L12 Ti3Al was studied in PBEsol (remark: without LO-TO splitting), where its highest Γ-point phonon frequency equals 301 1/cm.

NbAg3 intermetallic [Pm-3m] (in the unit cell of VAg3) was studied in MACE-MPA-0 (machine-learned potential) (remark: without LO-TO splitting), where its highest Γ-point phonon frequency equals 170 1/cm.

the strontium zirconium lead oxide Sr2ZrPbO6 [P4/mmm] was studied in MACE-MPA-0 (machine-learned potential) (remark: without LO-TO splitting), where its highest Γ-point phonon frequency equals 725 1/cm.

Cu2HgSiTe4 [I-4] was studied in PET-MAD-S 1.6 (machine-learned potential) (remark: without LO-TO splitting), where its highest Γ-point phonon frequency equals 315 1/cm.

PtPdCo2 [Pmmm] was studied in EAM (force field) (remark: without LO-TO splitting), where its highest Γ-point phonon frequency equals 256 1/cm.

Within PET-OMAD-S+D3(BJ) (machine-learned potential), 1T-SnSe2 [P-3m1] (remark: without LO-TO splitting) is found to have a highest Γ-point phonon frequency of 232 1/cm.

MgGeSSe [R3m] was studied in PET-OMat-S (machine-learned potential) (remark: without LO-TO splitting), where its highest Γ-point phonon frequency equals 255 1/cm.

Experimentally, CdS (F-43m) has a highest zone-centre phonon of 246 cm⁻¹ (film, 4.1 nm, 100 K, in situ resonant Raman). wurtzite CdS [P63mc] (+4.5% shear strain between [11-20] and [0001]) was studied in Stillinger-Weber (force field) (remark: without LO-TO splitting), where its highest Γ-point phonon frequency equals 386 1/cm.